Computed values

With BLYP, we obtain for TiSiC2 [P-4m2] a volume of 12.2 Å³/atom.
Calculations on fcc Ir [Fm-3m] (+1.2% uniaxial strain along [001]) with GGA-PBE yield a calculated band gap of 0.00 eV. As measured, unstrained Ir (Fm-3m) has a band gap of 0 eV (a metal, no gap).
With DFT-LDA, we obtain for ZnSiN2 [P3m1] (remark: without LO-TO splitting) a top optical phonon of 1018 cm-1.
Calculations on B4Sb3P [P-43m] with PET-MAD-S 1.6 (machine-learned potential) yield a volume of 16.2 Å³/atom.